Task: estimate the PBE+U result for MnHfNb2O8 in P2.
Answer: magnetic moment per atom 0.0 μB per atom

Task: estimate the DFT (r2SCAN) result for Pt3Mn3SbP2 in P-6.
Answer: magnetic moment per atom 1.3 μB per atom

Q: What does DFT (PBE) give for full-Heusler MnCo2Si (+6.75% shear strain between [110] and [001])?
A: The magnetic moment per atom is 1.2 μB per atom.
In the lab, unstrained MnCo2Si (Heusler L2_1, Fm-3m) shows a saturation moment per atom of 1.25 μB (low temperature magnetometry).

Q: What does DFT (PBE) give for fcc cobalt (spins alternating (111) planes)?
A: The magnetic moment per atom is 0.0 μB per atom.
Experiment gives Co (fcc, Fm-3m) a saturation moment per atom of 1.7 μB (approximate value).

Q: What does DFT (LDA) give for VWSe4 in P-6m2?
A: The magnetic moment per atom is 0.1 μB per atom.

Task: estimate the DFT (PBEsol) result for CoCu in Pmm2.
Answer: magnetic moment per atom 0.8 μB per atom

Task: estimate the DFT (r2SCAN) result for L12 Pt3Mn.
Answer: magnetic moment per atom 1.2 μB per atom
Experiment gives it a saturation moment per atom of 1.01 μB.

Q: What does DFT (LDA) give for TiAl in P-6m2 (remark: doubtful)?
A: The magnetic moment per atom is 0.0 μB per atom.

Task: estimate the DFT (LDA) result for CrScH2 in Pmmm.
Answer: magnetic moment per atom 0.6 μB per atom

Task: estimate the WC result for Ni3Pd2 in C2/m (spins ferromagnetic).
Answer: magnetic moment per atom 0.6 μB per atom

Task: estimate the RPBE result for FeCo in Pm-3m (+3% uniaxial strain along [111], other dimensions held).
Answer: magnetic moment per atom 2.3 μB per atom
When unstrained FeCo (Pm-3m) is measured, the saturation moment per atom is 2.5 μB (0 K).

Q: What does DFT (PBEsol) give for ZrFe2PbO6 in P4/mmm (at 6 GPa)?
A: The magnetic moment per atom is 0.4 μB per atom.

Task: estimate the DFT (PBEsol) result for Pb2MnLa in I4/mmm (remark: not the ground state).
Answer: magnetic moment per atom 1.0 μB per atom

Task: estimate the DFT (PBEsol) result for GaPtMn in P63/mmc (+1% uniaxial strain along [1-100], other dimensions held).
Answer: magnetic moment per atom 1.1 μB per atom
Experimentally, GaPtMn (P63/mmc) has a net moment of 1.1 μB/atom (saturated by a field of about 0.5 T along c, from 2 to 50 K, by magnetometry, on a single crystal).

Task: estimate the PBE+U result for FeCuSe2O8 in C2/m.
Answer: magnetic moment per atom 0.0 μB per atom

Q: What does DFT (PBE) give for ReCr3Si4 in R3 (remark: doubtful)?
A: The magnetic moment per atom is 0.3 μB per atom.

Task: estimate the DFT (PBE) result for La2FeTiO6 in P4/mmm (remark: doubtful).
Answer: magnetic moment per atom 0.2 μB per atom

Q: What does LAK give for Al2FeLa3O9 in P4/mmm (remark: doubtful)?
A: The magnetic moment per atom is 0.3 μB per atom.

Q: What does DFT (PBEsol) give for CoRh in R-3m (+2% uniaxial strain along [1-100], other dimensions held)?
A: The magnetic moment per atom is 1.1 μB per atom.

Task: estimate the DFT (PBE) result for Heusler VCo2Si.
Answer: magnetic moment per atom 0.7 μB per atom

Task: estimate the DFT (LDA) result for TiRbOSe in Pmm2.
Answer: magnetic moment per atom 0.2 μB per atom

Q: What does WC give for SmSbTe in P4/nmm (+2.25% shear strain between [110] and [001])?
A: The magnetic moment per atom is 1.8 μB per atom.

Task: estimate the AM05 result for Ni4Co2PtMn in Pmm2.
Answer: magnetic moment per atom 1.0 μB per atom

Task: estimate the DFT (r2SCAN) result for CoAg2Cu in P-6m2 (+0.5% biaxial strain in the (0001) plane).
Answer: magnetic moment per atom 0.5 μB per atom

Q: What does DFT (r2SCAN) give for MnFe2Al in I4/mmm (at 12 GPa)?
A: The magnetic moment per atom is 0.0 μB per atom.
Experiment gives MnFe2Al (L21) at ambient pressure a saturation moment per atom of 0.395 μB (spontaneous magnetisation at 4.2 or 5 K).

Q: What does DFT (LDA) give for Zn2AuCr3 in P-3m1?
A: The magnetic moment per atom is 1.6 μB per atom.

Task: estimate the DFT (PBEsol) result for RuCo3Si4 in R3.
Answer: magnetic moment per atom 0.0 μB per atom

Task: estimate the PBE+U result for Au5CoGd3 in R-3.
Answer: magnetic moment per atom 2.3 μB per atom

Task: estimate the DFT (PBE) result for AlPtCoTi in Pmmm (-2.4% biaxial strain in the (001) plane, other dimensions held).
Answer: magnetic moment per atom 0.2 μB per atom

Task: estimate the DFT (PBE) result for VTiMoNbO8 in Cm (remark: doubtful).
Answer: magnetic moment per atom 0.1 μB per atom

Q: What does DFT (PBE) give for La3Re2O10 in C2/m?
A: The magnetic moment per atom is 0.1 μB per atom.

Q: What does PBE+U give for CrNaCsF6 in Imma?
A: The magnetic moment per atom is 0.0 μB per atom.